Simulation summary

[DD-r2SCANH] SrN3F in P21/m: calculated direct gap E_g,dir = 7.853 eV
[r2SCAN meta-GGA] Al2NP in Pmn21, under biaxial strain of -1.5% in the (001) plane: calculated direct gap E_g,dir = 0.700 eV
[HSE06 hybrid DFT] LiNbRhIn in F-43m: calculated direct gap E_g,dir = 1.455 eV
[PBE0] Pd2Cl5F3 in Cm, -3.6% biaxial strain in the (001) plane: calculated direct gap E_g,dir = 2.060 eV
[PBEsol+D3(BJ)] rock-salt barium oxide in Fm-3m: calculated direct gap E_g,dir = 1.843 eV; vs experiment: smallest direct gap 3.98 eV (NaCl type, single crystal, 2 K, direct gap at X point)
[HISS] BaGeF4 in Amm2: calculated direct gap E_g,dir = 6.647 eV
[BEEF-vdW] SrBa5O2Se4 in C2/m: calculated direct gap E_g,dir = 2.198 eV
[GLLB-SC] ordered Mg0.5Zn0.5O in P4/mmm, under 5 GPa: calculated direct gap E_g,dir = 4.687 eV; vs experiment: Mg0.5Zn0.5O (alloy, P63mc): band gap 4.5 eV (film)
[HSE06 hybrid DFT] Al4Ga2PNAs4 in Cm, [001], [010] shear strain component = +4.5%: calculated direct gap E_g,dir = 1.060 eV, E(ε) − E(0) = 7.107 meV/atom, shear stress = 2.532 GPa
[HSE06 hybrid DFT] MgCdSSe in P3m1, -1.5% biaxial strain in the (0001) plane, other dimensions held: calculated direct gap E_g,dir = 2.426 eV
[GFN1-xTB (tight binding)] PbAg2Br4 in C2/m, +1.5% biaxial strain in (010), no Poisson relaxation (remark: doubtful: it relaxed to a cell whose proportions differ from the given one's by over 8%): calculated direct gap E_g,dir = 2.800 eV
[MVS] GeS in R-3m: calculated direct gap E_g,dir = 0.642 eV; vs experiment: GeS (Pnma): smallest direct gap 1.7 eV (single crystal, 20 K, photoreflectance)
[vdW-DF3-opt2] Al4NAs2Sb in I-4 (remark: doubtful: the gap is so narrow that the bands may be crossed or inverted): calculated direct gap E_g,dir = 0.194 eV
[HSE06 hybrid DFT] GaBNP in Pmc21: calculated direct gap E_g,dir = 1.416 eV
[GW (G0W0 from r2SCAN)] ZnHOF in R3m, starting from the monoclinic Cm structure: calculated direct gap E_g,dir = 6.191 eV
[AM05] BaSr3Mg2As4 in Cm: calculated direct gap E_g,dir = 0.976 eV